Computed values

Task: estimate the PBE+U result for SrNiBO4 in Ccc2.
Answer: net magnetization 0.00 Bohr magnetons per atom

In the lab, Sn6SiO8 (P63mc) shows a volume of 18.77 Å³/atom (diffraction).
Q: What does PBEsol give for Sn6SiO8 in P6_3mc?
A: The V/N is 17.9 Å³/atom.

Task: estimate the PBE result for MgGeO3 in I4/mcm (at a pressure of 10 GPa).
Answer: volume change -4.833 %

Q: What does PBE give for NaLiB2O4 in I-4 (uniaxial strain ∥ [110]: -1.2%)?
A: The average electron effective mass is 0.64 mₑ.

Q: What does LDA give for the tungsten zirconium germanide WZrGe2 in P4/mmm (at a pressure of 5 GPa)?
A: The theoretical E_g is 0.00 eV.

Task: estimate the PBEsol result for the titanium molybdenum nitride TiMoN2 in P-6 (ε = -1.5% along [1-100], all other strain components zero).
Answer: theoretical E_g 0.00 eV

As measured, SiO2 (quartz, P3121) has a band gap of 9.0 eV (approximate).
Task: estimate the PBE0 result for β-quartz SiO2.
Answer: theoretical E_g 8.17 eV

Q: What does HSE06@PBE give for In4Ga2P5As in Pm (-2% biaxial strain in the (100) plane)?
A: The theoretical minimum direct energy gap is 1.043 eV.

Q: What does PBE+D4 give for BiSe in F-43m (remark: doubtful: it includes the strain energy of another functional's geometry)?
A: The energy relative to the P-3m1 phase is 498.9 meV per atom.

Q: What does PET-OMat-S (machine-learned potential) give for Hf6WGa2 intermetallic in P-62m?
A: The formation energy per atom is -0.19 eV/atom.

Q: What does PET-OMat-S+D3(BJ) (machine-learned potential) give for In4SeS3 in P3m1 (remark: without LO-TO splitting)?
A: The maximum zone-center phonon frequency (no LO-TO splitting) is 284 cm^-1.

Experiment gives unstrained RbBr (rocksalt, Fm-3m) a band gap of 7.4 eV.
Task: estimate the PBE+D3(BJ)+SOC result for RbBr in Fm-3m (on the lattice of KBr).
Answer: theoretical minimum direct energy gap 4.363 eV

Q: What does r2SCAN give for Ga4Al2N3As3 in P3m1?
A: The lattice constant a is 3.598 Å, the c lattice constant is 17.51 Å, the ρ_calc is 5.070 g/cm3, the average nearest-neighbor distance is 2.096 Å, the min. Ga–1NN distance is 1.936 Å and the longest Ga–neighbour distance in the first coordination sphere is 2.414 Å.

Q: What does LDA give for the molybdenum carbide MoC2 in P6_222?
A: The density of states N(E) averaged over approximately E_F ± 0.2 eV is 0.335 states/eV per atom.

Q: What does PW91 give for the tungsten titanium silicide WTi3Si4 in Pmm2 (-0.5% (010) biaxial strain)?
A: The density of states N(E) averaged over approximately E_F ± 0.2 eV is 0.473 states/eV per atom.

Q: What does PET-OMAD-S (machine-learned potential) give for the tantalum niobium nitride TaNbN in Cm ((001)-plane biaxial strain: +4.5%, cell clamped out of plane)?
A: The E_strained − E_unstrained is 81.09 meV per atom and the average in-plane stress (tensile positive) is 20.00 GPa.

Task: estimate the PBEsol result for Sc3Co2Ge3 in Cmcm (+2% biaxial strain in the (001) plane, other dimensions held).
Answer: density of states N(E) averaged over approximately E_F ± 0.4 eV 0.696 states/eV per atom, E_strained − E_unstrained 10.97 meV per atom and average in-plane stress (tensile positive) 5.354 GPa

Q: What does PBEsol give for CuMnOS in Pm?
A: The net magnetization is 0.00 Bohr magnetons per atom.

Q: What does r2SCAN+D3(BJ) give for the cadmium magnesium selenide Cd2MgSe3 in P3m1?
A: The V/N is 27.5 Å³/atom.

Q: What does PBE give for trigonal PtBi2 in P31m (-2% (0001) biaxial strain)?
A: The density of states N(E) averaged over approximately E_F ± 0.2 eV is 0.357 states/eV per atom and the average in-plane stress (tensile positive) is -2.075 GPa.

Q: What does r2SCAN+D3(BJ)-ATM give for the strontium hafnium tin oxide Sr2HfSnO6 in Fm-3m (remark: without LO-TO splitting)?
A: The maximum zone-center phonon frequency (no LO-TO splitting) is 860 cm^-1.

Q: What does r2SCAN+D4 give for AuSO3 in P2_1/m (remark: doubtful)?
A: The directionally averaged hole effective mass (harmonic mean) is 1.701 mₑ.

Q: What does PBE+D4 give for the magnesium cadmium zinc telluride MgCdZn3Te5 in R3m?
A: The average electron effective mass is 0.09 mₑ.

Task: estimate the LDA result for ReSeS in P-3m1 (remark: doubtful: it includes the strain energy of another functional's geometry).
Answer: formation energy per atom -0.27 eV/atom

Q: What does PBEsol give for SiGe in Imm2?
A: The lattice constant a is 3.929 Å, the lattice parameter b is 3.935 Å, the c lattice constant is 16.65 Å, the ρ_calc is 3.899 g/cm3, the average nearest-neighbor distance is 2.393 Å and the shortest Si nearest-neighbor distance is 2.369 Å.

Task: estimate the TPSS result for D03 Fe3Ga in Fm-3m (no spin).
Answer: density of states N(E) averaged over approximately E_F ± 0.4 eV 1.837 states/eV per atom

Q: What does LDA give for RuPt intermetallic in R-3m?
A: The theoretical E_g is 0.00 eV.

Task: estimate the LDA result for FeCo3Ni intermetallic in R3m (remark: doubtful: it includes the strain energy of another functional's geometry).
Answer: formation energy per atom 0.08 eV/atom

Q: What does PBE give for BaSrFeBiO6 in F-43m (at a pressure of 8 GPa) (remark: not the ground state)?
A: The net magnetization is 0.29 Bohr magnetons per atom.

Q: What does PET-MAD-S 1.6 (machine-learned potential) give for the tantalum tungsten molybdenum nitride TaWMoN3 in R3 (+0.75% (0001) biaxial strain) (remark: without LO-TO splitting)?
A: The maximum zone-center phonon frequency (no LO-TO splitting) is 500 cm^-1.

Task: estimate the r2SCAN+D3(BJ) result for ScCu2InO4 in C2/m (remark: doubtful: it includes the strain energy of another functional's geometry).
Answer: formation energy per atom -1.95 eV/atom

Task: estimate the LDA result for GeSi5N8 in Pm ((010)-plane biaxial strain: +1%, cell clamped out of plane).
Answer: theoretical minimum direct energy gap 4.168 eV